First-principles data

Compound; Space group; System; Method; Remark; Result; experiment
Ti4N3; Cmmm; Sn substituting for Ti (5-fold site), 1 in 16; HISS; -; density of states within about 0.4 eV of the Fermi level 0.357 states/eV per atom; -
rhombohedral Ba4N2FBr; No. 166; -; hybrid DFT (HSE06); -; "computed widest gap near the Fermi level 1.950 eV; computed gap between filled and empty levels 1.950 eV"; -
tetragonal Ga2S2Se; No. 109; Sn incorporated on the Ga sublattice, 1 in 12; DFT (r2SCAN); -; "lattice constant a 6.933 Å; lattice constant c 10.61 Å; mean distance from the doped site to its 4 nearest neighbours 2.624 Å; change in volume per atom 2.075 %"; -
hexagonal ordered Ba0.5Ca0.5GaSi; No. 194; neutral vacancy on the Si sublattice, 36-atom cell, from the pure elements; DFT (LDA); doubtful: it includes the strain energy of another functional's geometry; defect formation energy 1.72 eV; -
cubic Sr2HfAlO6; No. 225; neutral vacancy on the Hf sublattice, 40-atom cell, from the pure elements; PET-OMAD-S (machine-learned potential); -; defect formation energy 16.98 eV; -
(100)-oriented monoclinic Co8Pt3 surface; No. 12; 11.7 Å film; vdW-DF2; -; "density of states within about 0.2 eV of the Fermi level 1.269 states/eV per atom; spin polarisation near the Fermi level -69.01 %; largest spin moment on one atom 1.931 μB"; -
orthorhombic Ba2Zn7In; No. 21; La incorporated on the Ba sublattice, 1 in 6; DFT (r2SCAN); -; "lattice constant a 6.324 Å; lattice constant b 6.385 Å; lattice constant c 11.04 Å; mean distance from the doped site to its 17 nearest neighbours 3.466 Å; change in volume per atom -2.121 %"; -
(100)-oriented orthorhombic Zr2Sn surface; No. 62; 11.8 Å film; DFT (PBEsol); -; density of states within about 0.2 eV of the Fermi level 1.120 states/eV per atom; -
cubic Ba2Sr6Au; No. 225; -; HSE12s; -; density of states within about 0.4 eV of the Fermi level 1.045 states/eV per atom; -
(100)-oriented tetragonal Ba2CrO3F surface; No. 129; 7.9 Å film; PBEsol+DMFT; -; "largest lasting moment of a d shell in the paramagnet 2.911 μB; largest instantaneous moment of a d shell 3.043 μB"; -
(110)-oriented orthorhombic InGa2Sb3 surface; No. 20; 12.0 Å film; DFT (PBEsol); -; computed band gap 0.00 eV; -
(110)-oriented cubic Sr2PdAg surface; No. 225; 13.2 Å film; hybrid DFT (HSE06); doubtful: it includes the strain energy of another functional's geometry; surface energy 0.50 J/m2; -
(11-20)-oriented rhombohedral ordered In0.25Al0.75As0.75Sb0.25 surface; No. 160; 10.4 Å film; hybrid DFT (HSE06); -; "mean distance to the nearest neighbour 2.491 Å; distance between the film's outermost nuclei 9.276 Å; shortest distance between two atoms 2.409 Å"; -
InGa2Al4N7; R3m; Se substituting for N (site 5 of 7), 1 in 21; DFT (PBEsol); -; substitution energy 3.49 eV; -
tetragonal Y4SiAs2Se; No. 119; -; hybrid DFT (HSE06); -; computed band gap 0.00 eV; -
(110)-oriented tetragonal Hf2TaRu surface; No. 123; 11.3 Å film; DFT (PBEsol); -; surface energy 2.22 J/m2; -
(010)-oriented monoclinic La2PdGe2 surface; No. 12; 8.8 Å film; DFT (r2SCAN); -; density of states within about 0.2 eV of the Fermi level 0.536 states/eV per atom; -
tetragonal ordered Zr0.5Ti0.5CoNi6; No. 139; -; PET-OMat-S (machine-learned potential); -; volume 11.6 Å³/atom; -
monoclinic VP2O7; No. 4; Nb incorporated on the vanadium sublattice, 1 in 4; SOGGA; doubtful: it includes the strain energy of another functional's geometry; substitution energy -1.78 eV; -
Ag3Te2; P-421m; (001) surface, 20.5 Å film; MS-B86bl; doubtful: it includes the strain energy of another functional's geometry; surface energy 0.16 J/m2; -
GaTe; R-3m; -; r2SCAN+D3(BJ); -; bulk modulus 25 GPa; GaTe (C2/m): bulk modulus 36.1 GPa (high-pressure diffraction)
hexagonal LiBa2AgP2; No. 187; -; DFT (PBEsol); -; bulk modulus 51 GPa; -
orthorhombic TiSnTe4; No. 36; -; hybrid DFT (HSE06); doubtful: it includes the strain energy of another functional's geometry; energy of formation -0.47 eV/atom; -
Rh14CuAl; P4/mmm; neutral Rh vacancy (site 5 of 5), 32-atom cell; vdW-DF3-opt1; -; density of states within about 0.4 eV of the Fermi level 1.333 states/eV per atom; -
calcium titanate-type MgAl2O4; -; Co incorporated on the Al sublattice, 1 in 20; TM; -; "net spin moment of the cell 4 μB; largest spin moment on one atom 2.960 μB"; -
monoclinic Sb2STe2; No. 10; freestanding sheet, 2 layers; DFT (LDA); -; computed smallest direct gap 0.342 eV; -
monoclinic Sc3Ga4AlAs8; No. 6; -; PET-OMat-S (machine-learned potential); -; energy of formation -0.49 eV/atom; -
GaAl2P3; P3m1; neutral P vacancy (next to 3 Al and 1 Ga), 24-atom cell; DFT (LDA); doubtful: the moment doesn't fit the electron count, so bands are partly filled on this k-mesh; "net spin moment of the cell 0.770 μB; largest spin moment on one atom 0.045 μB"; -
(100)-oriented tetragonal LaScTiIr2 surface; No. 119; 8.5 Å film; TM; -; work function 3.33 eV; -
(010)-oriented monoclinic In5N2P3 surface; No. 8; 5.8 Å film; HISS; -; computed smallest direct gap 1.871 eV; -
ZrTi3Te8; -; neutral Ti vacancy in a sheet, 36-atom cell; r2SCAN+rVV10; doubtful; work function 5.38 eV; -
triclinic Ru3Ag2Cu2; No. 2; -; DFT (r2SCAN); -; volume 14.2 Å³/atom; -